ScCl [R-3m] by r2SCAN -> theoretical density 2.80 g/cm³, decomposition energy (negative if stable) 9 meV per atom, cohesion energy 4.34 eV/atom, Fermi-level density of states 0.62 per eV per atom
orthorhombic PtSi by r2SCAN -> calculated band gap 0.00 eV; vs expt.: band gap 0 eV (B31, a metal, no gap)
Pd-Sn-Bi compound Pd4Sn7Bi [R3m] by r2SCAN -> modulus of elasticity in shear 19 GPa, elastic modulus (E) 54 GPa
delafossite CuFeO2 by r2SCAN+rVV10 -> magnetic moment per atom 0.00 μB per atom; vs expt.: saturation moment per atom 1.25 μB (delafossite, rhombohedral, powder, in a saturating field, 8 K, pulsed-field magnetization)